PET-OMAD-S (machine-learned potential) run on PdSe2 (Pa-3) finished: volume = 19.4 Å³/atom; vs expt.: PdSe2 (Pbca): volume = 21.20 Å³/atom (diffraction)
DFT (PBE) run on Pb4C3Sn (P-43m) finished: volume = 24.1 Å³/atom
PET-OMat-S (machine-learned potential) run on intermetallic Fe2Co (Cmme, #67) finished: volume = 11.4 Å³/atom
MEAM (force field) run on intermetallic CrFe4 (C2/m, #12) finished: volume = 11.8 Å³/atom
PET-MAD-S 1.6 (machine-learned potential) run on aluminum gallium phosphide (AlGa3P4) (P-43m, #215) finished: volume = 20.3 Å³/atom
DFT-LDA run on hafnium titanium oxide (HfTiO4) (P-421m, #113) finished: volume = 11.0 Å³/atom
DFT (PBEsol) run on BaSrF2ClI (Pm) finished: volume = 24.4 Å³/atom
MACE-MPA-0+D3(BJ) (machine-learned potential) run on Bi3SbSeTe5 (Cm) finished: volume = 32.6 Å³/atom
PBE+D3(BJ) run on NbVW2S7Se (Pm, #6) finished: volume = 17.7 Å³/atom
DFT (PBEsol) run on intermetallic Li2AgBi (F-43m, #216) finished: volume = 19.0 Å³/atom; vs expt.: volume = 19.10 Å³/atom (diffraction)
SCAN run on aluminum antimonide (AlSb) finished: volume = 29.4 Å³/atom; vs expt.: volume = 28.86 Å³/atom (diffraction)
DFT (PBEsol) run on TiAg3 (Pm-3m) finished: volume = 17.0 Å³/atom